Computed values

[hybrid DFT (HSE06)] Au2Ga2S3Se [Cm]: lattice constant a = 7.712 Å, lattice constant b = 7.726 Å, lattice constant c = 7.710 Å, density = 5.861 g/cm³, mean distance to the nearest neighbour = 2.321 Å, β of the conventional cell = 119.1 °
[r2SCAN+D3(BJ)] SSe5TiZr2 [Cm], at 0.5 GPa: lattice constant a = 13.65 Å, lattice constant b = 3.682 Å, lattice constant c = 8.741 Å, density = 5.155 g/cm³, mean distance to the nearest neighbour = 2.572 Å, shortest distance from S to its first shell of neighbours = 2.428 Å
[DFT (r2SCAN)] AlB4N5 [I-4], +4.5% biaxial strain in the (001) plane: lattice constant a = 6.212 Å, lattice constant c = 3.685 Å, density = 3.275 g/cm³, mean distance to the nearest neighbour = 1.631 Å, shortest distance from B to its first shell of neighbours = 1.602 Å, longest distance from B to its first shell of neighbours = 1.656 Å
[DFT (r2SCAN)] CrRh2 [P6_3/mmc], +1% biaxial strain in the (11-20) plane: lattice constant a = 2.668 Å, lattice constant c = 12.95 Å, density = 10.81 g/cm³, mean distance to the nearest neighbour = 2.532 Å, shortest distance from Cr to its first shell of neighbours = 2.532 Å, longest distance from Cr to its first shell of neighbours = 2.668 Å
[r2SCAN+rVV10] ordered W0.25Mo0.75Te2 [Imm2], +3% biaxial strain in the (010) plane: lattice constant a = 3.648 Å, lattice constant b = 27.94 Å, lattice constant c = 6.319 Å, density = 7.697 g/cm³, mean distance to the nearest neighbour = 2.742 Å, shortest distance from Mo to its first shell of neighbours = 2.743 Å
[DFT (r2SCAN)] Al5N2P3 [R3m]: lattice constant a = 3.553 Å, lattice constant c = 44.30 Å, density = 2.632 g/cm³, mean distance to the nearest neighbour = 2.088 Å, shortest distance from N to its first shell of neighbours = 1.893 Å, longest distance from N to its first shell of neighbours = 2.116 Å
[r2SCAN+rVV10] GST124 (GeSb2Te4) [R3m], +2% biaxial strain in the (0001) plane: lattice constant a = 4.307 Å, lattice constant c = 42.14 Å, density = 6.082 g/cm³, mean distance to the nearest neighbour = 2.984 Å, shortest distance from Sb to its first shell of neighbours = 3.003 Å, longest distance from Sb to its first shell of neighbours = 3.188 Å; vs measured: unstrained GeSb2Te4 (stable, layered, R-3m): density 6.467 g/cm³ (calculated from lattice parameters)
[DFT (PBEsol)] BaGa3In [Fmm2]: lattice constant a = 6.590 Å, lattice constant b = 6.594 Å, lattice constant c = 10.93 Å, density = 6.452 g/cm³, mean distance to the nearest neighbour = 2.832 Å, mean distance from Ga to its 4 nearest neighbours = 2.690 Å
[DFT (r2SCAN)] Al2AsIn4Sb5 [P3m1], -2% biaxial strain in the (0001) plane: lattice constant a = 4.406 Å, lattice constant c = 22.25 Å, density = 5.313 g/cm³, mean distance to the nearest neighbour = 2.689 Å, shortest distance from As to its first shell of neighbours = 2.637 Å, longest distance from As to its first shell of neighbours = 2.679 Å
[DFT (r2SCAN)] MgCuO2 [Cmme], -3% uniaxial strain along [010]: lattice constant a = 6.106 Å, lattice constant b = 7.977 Å, lattice constant c = 3.061 Å, density = 5.339 g/cm³, mean distance to the nearest neighbour = 1.977 Å, shortest distance from Cu to its first shell of neighbours = 1.947 Å
[DFT (r2SCAN)] iron monoboride (FeB) [P-6m2], +1.5% biaxial strain in the (11-20) plane: lattice constant a = 2.654 Å, lattice constant c = 2.714 Å, density = 6.771 g/cm³, mean distance to the nearest neighbour = 2.036 Å, shortest distance from Fe to its first shell of neighbours = 2.036 Å, longest distance from Fe to its first shell of neighbours = 2.047 Å; vs measured: unstrained FeB (Pnma): density 6.75 g/cm³
[hybrid DFT (HSE06)] Cd2PbTe3 [Pmn2_1]: lattice constant a = 4.601 Å, lattice constant b = 15.81 Å, lattice constant c = 6.398 Å, density = 5.813 g/cm³, mean distance to the nearest neighbour = 2.868 Å
[r2SCAN+rVV10] GeInSbTe4 [R3m]: lattice constant a = 4.252 Å, lattice constant c = 40.67 Å, density = 6.411 g/cm³, mean distance to the nearest neighbour = 2.944 Å; vs measured: GeInSbTe4 (trigonal): density 6.4722 g/cm³ (X-ray density from lattice parameters)
[DFT (r2SCAN)] FeSi4 [Fmmm]: lattice constant a = 5.260 Å, lattice constant b = 5.261 Å, lattice constant c = 10.14 Å, density = 3.980 g/cm³, mean distance to the nearest neighbour = 2.292 Å, mean distance from Fe to its 8 nearest neighbours = 2.292 Å
[DFT (r2SCAN)] Al2GaN3 [I4/mmm], at 5 GPa: lattice constant a = 2.883 Å, lattice constant c = 12.25 Å, density = 5.406 g/cm³, mean distance to the nearest neighbour = 2.009 Å, shortest distance from N to its first shell of neighbours = 1.995 Å, longest distance from N to its first shell of neighbours = 2.075 Å
[hybrid DFT (HSE06)] Ag2In2TeSe3 [C2]: lattice constant a = 13.57 Å, lattice constant b = 6.229 Å, lattice constant c = 6.295 Å, density = 5.662 g/cm³, mean distance to the nearest neighbour = 2.649 Å, β of the conventional cell = 116.8 °
[DFT (r2SCAN)] AlAs3B2 [I-4m2], at 5 GPa: lattice constant a = 3.508 Å, lattice constant c = 15.48 Å, density = 4.765 g/cm³, mean distance to the nearest neighbour = 2.139 Å, shortest distance from Al to its first shell of neighbours = 2.356 Å, longest distance from Al to its first shell of neighbours = 2.356 Å
[DFT (r2SCAN)] Fr2PdH6 [Fm-3m]: lattice constant a = 9.175 Å, density = 4.804 g/cm³, mean distance to the nearest neighbour = 2.004 Å, shortest distance from H to its first shell of neighbours = 1.630 Å, longest distance from H to its first shell of neighbours = 1.630 Å
[DFT (r2SCAN)] θ-aluminium oxide, +0.8% uniaxial strain along [100]: lattice constant a = 11.89 Å, lattice constant b = 2.903 Å, lattice constant c = 5.605 Å, density = 3.608 g/cm³, mean distance to the nearest neighbour = 1.786 Å, shortest distance from Al to its first shell of neighbours = 1.754 Å; vs measured: Al2O3 (C2/m): a = 11.795, b = 2.91, c = 5.621 Å (powder, diffraction structure refinement, on the paper's own axes); unstrained Al2O3 (θ, C2/m): density 3600 kg/m³, or 3.6 g/cm³ (approximate value)
[DFT (r2SCAN)] In3Ru [P4_2/mnm], -1.2% biaxial strain in the (110) plane: lattice constant a = 7.010 Å, lattice constant c = 7.210 Å, density = 8.354 g/cm³, mean distance to the nearest neighbour = 2.658 Å, shortest distance from In to its first shell of neighbours = 2.630 Å, longest distance from In to its first shell of neighbours = 2.769 Å; vs measured: unstrained In3Ru (P42/mnm): a = 6.995, c = 7.236 Å (powder X-ray diffraction)
[DFT (r2SCAN)] Ca2HfP3SbZr [Pm]: lattice constant a = 6.830 Å, lattice constant b = 3.917 Å, lattice constant c = 7.184 Å, density = 5.141 g/cm³, mean distance to the nearest neighbour = 2.733 Å, β of the conventional cell = 108.4 °
[DFT (r2SCAN)] MnPt5 [Cmmm], +2% biaxial strain in the (010) plane: lattice constant a = 3.981 Å, lattice constant b = 11.56 Å, lattice constant c = 3.996 Å, density = 18.61 g/cm³, mean distance to the nearest neighbour = 2.739 Å, shortest distance from Mn to its first shell of neighbours = 2.724 Å
[DFT (r2SCAN)] Ba2CuZn [R3m]: lattice constant a = 4.528 Å, lattice constant c = 25.58 Å, density = 4.425 g/cm³, mean distance to the nearest neighbour = 2.993 Å
[DFT (r2SCAN)] C5Si2TiW2 [R3m]: lattice constant a = 3.149 Å, lattice constant c = 41.50 Å, density = 7.432 g/cm³, mean distance to the nearest neighbour = 1.945 Å, shortest distance from Ti to its first shell of neighbours = 1.980 Å, longest distance from Ti to its first shell of neighbours = 2.127 Å
[DFT (r2SCAN)] AuLaTe [P4/nmm]: lattice constant a = 4.505 Å, lattice constant c = 8.670 Å, density = 8.748 g/cm³, mean distance to the nearest neighbour = 3.212 Å
[DFT (r2SCAN)] Br6K3La [C2/m]: lattice constant a = 14.08 Å, lattice constant b = 8.353 Å, lattice constant c = 8.202 Å, density = 3.058 g/cm³, mean distance to the nearest neighbour = 3.038 Å, β of the conventional cell = 124.1 °
[hybrid DFT (HSE06)] HfO8TiZr2 [I-42m], -1% biaxial strain in the (001) plane: lattice constant a = 4.971 Å, lattice constant c = 10.48 Å, density = 6.886 g/cm³, mean distance to the nearest neighbour = 1.962 Å, shortest distance from Hf to its first shell of neighbours = 2.168 Å, longest distance from Hf to its first shell of neighbours = 2.196 Å
[hybrid DFT (HSE06)] cobalt phosphosulfide (CoPS) [Pmn2_1], -1% uniaxial strain along [100]: lattice constant a = 3.334 Å, lattice constant b = 4.434 Å, lattice constant c = 5.379 Å, density = 5.094 g/cm³, mean distance to the nearest neighbour = 2.175 Å, shortest distance from P to its first shell of neighbours = 2.152 Å; vs measured: unstrained CoPS (pyrite-type derivative): density 5.08 g/cm³ (298 K, tetragonal, X-ray density)
[DFT (r2SCAN)] Cl6CsNa2Rh [R-3]: lattice constant a = 6.673 Å, lattice constant c = 24.10 Å, density = 2.651 g/cm³, mean distance to the nearest neighbour = 2.555 Å, shortest distance from Rh to its first shell of neighbours = 2.366 Å, longest distance from Rh to its first shell of neighbours = 2.366 Å
[DFT (r2SCAN)] AlF9Sc2 [P-3m1], -0.8% biaxial strain in the (0001) plane: lattice constant a = 5.441 Å, lattice constant c = 6.818 Å, density = 2.735 g/cm³, mean distance to the nearest neighbour = 1.885 Å, shortest distance from F to its first shell of neighbours = 1.804 Å, longest distance from F to its first shell of neighbours = 2.016 Å
[DFT (r2SCAN)] Cs2BaCaZnSe4 [Cm], +1% biaxial strain in the (010) plane: lattice constant a = 18.00 Å, lattice constant b = 4.517 Å, lattice constant c = 8.722 Å, density = 4.094 g/cm³, mean distance to the nearest neighbour = 2.916 Å, shortest distance from Ca to its first shell of neighbours = 2.767 Å
[DFT (r2SCAN)] AgPtW [P4/nmm]: lattice constant a = 2.788 Å, lattice constant c = 12.35 Å, density = 16.84 g/cm³, mean distance to the nearest neighbour = 2.736 Å, shortest distance from Pt to its first shell of neighbours = 2.710 Å, longest distance from Pt to its first shell of neighbours = 2.928 Å